We ran r2SCAN on Ru2PtCuAl4 in C222 and found that its atomic volume is 13.6 Å3/atom.
We ran HSE06 on intermetallic Ag5Zn in Pmmm, #47 and found that its atomic volume is 17.2 Å3/atom.
When Ca2La4Hf2ON in I4/mmm, #139 is calculated with r2SCAN, the atomic volume is 25.5 Å3/atom.
We ran r²SCAN+rVV10 on WMoS4 in P-6m2 and found that its atomic volume is 18.1 Å3/atom.
When CsSnTeS2 in P1, #1 is calculated with MS-B86bl, the atomic volume is 40.9 Å3/atom.
When beta-cristobalite SiO2 in I-42d, #122 is calculated with PBEsol+D3 (remark: doubtful: it relaxed to a cell whose proportions differ from the given one's by over 8%), the atomic volume is 13.0 Å3/atom. As measured, SiO2 (P3121) has a volume of 12.58 Å³/atom (diffraction).
We ran HSE06 on MgRhN in P4/mmm and found that its atomic volume is 12.2 Å3/atom.
When CdZn4S2Te3 in R3m, #160 (-0.8% isotropic strain within the (10-10) plane) is calculated with HSE06, the atomic volume is 26.2 Å3/atom.
When the indium gallium aluminum arsenide InGa2AlAs4 in P-42m, #111 is calculated with MACE-MPA-0 (machine-learned potential), the atomic volume is 25.1 Å3/atom.
We ran optPBE-vdW on Mg2ZrS3O in Cm, #8 and found that its atomic volume is 21.5 Å3/atom.
When HfAuNiZn in F-43m is calculated with HSE06, the atomic volume is 15.9 Å3/atom.
We ran HSE12 on intermetallic Y2ZnAl in Amm2, #38 and found that its atomic volume is 24.4 Å3/atom.
When the magnesium zinc thallium fluoride MgZnTl2F6 in Fm-3m, #225 is calculated with r2SCAN, the atomic volume is 13.8 Å3/atom.
When intermetallic V4Cr in R-3m, #166 is calculated with PBEsol, the atomic volume is 12.5 Å3/atom.
We ran SOGGA11 on Mg2Pd3Sb in C2/m and found that its atomic volume is 17.3 Å3/atom.
When hcp Ag in P63/mmc is calculated with LDA, the atomic volume is 16.2 Å3/atom. Experiment gives Ag (P63/mmc) a volume of 17.81 Å³/atom (diffraction).
When Hg3Al3Sb3SO2 in Cm is calculated with HSEsol, the atomic volume is 26.2 Å3/atom.
When YCu2GeSi in I4mm is calculated with r2SCAN, the atomic volume is 16.1 Å3/atom.
We ran r2SCAN on ZnPd2In in Fm-3m and found that its atomic volume is 15.8 Å3/atom.
We ran LDA on C11b Cr2Al and found that its atomic volume is 11.8 Å3/atom.
When MgHg2SSe2 in Cmc21 is calculated with PBEsol, the atomic volume is 26.6 Å3/atom.
We ran optPBE-vdW on intermetallic Y3ZnIn2Al3 in P-62m, #189 and found that its atomic volume is 22.6 Å3/atom.
We ran LDA on intermetallic LiMoOsAl in F-43m, #216 (-1.2% isotropic strain within the (001) plane) and found that its atomic volume is 13.3 Å3/atom.
We ran SevenNet-0 (machine-learned potential) on the zinc molybdenum nitride ZnMoN2 in P63/mmc, #194 and found that its atomic volume is 9.7 Å3/atom.
We ran LDA on Cu3C in P6322 and found that its atomic volume is 10.4 Å3/atom.
When the potassium gold selenide KAuSe2 in P4/mbm, #127 (-3% isotropic strain within the (100) plane) is calculated with BEEF-vdW, the atomic volume is 28.7 Å3/atom. In experiments on unstrained KAuSe2 (P4/mbm), the volume is 27.16 Å³/atom (diffraction).
We ran N12 on MgZn8 in I4/mmm and found that its atomic volume is 15.0 Å3/atom.
When Pb3MgS2Se2 in R3m, #160 is calculated with r2SCAN, the atomic volume is 25.8 Å3/atom.
We ran PET-OMat-S (machine-learned potential) on intermetallic Sc3Pb in Pm-3m, #221 and found that its atomic volume is 23.8 Å3/atom.
We ran TM on L12 Pd3Sn in Pm-3m and found that its atomic volume is 15.8 Å3/atom. Experimentally, it has a volume of 15.61 Å³/atom (diffraction).
When Ba4P2O in Cmce, #64 is calculated with optB88-vdW, the atomic volume is 32.0 Å3/atom.
We ran r2SCAN on CaZnOS in P3m1, #156 and found that its atomic volume is 17.2 Å3/atom.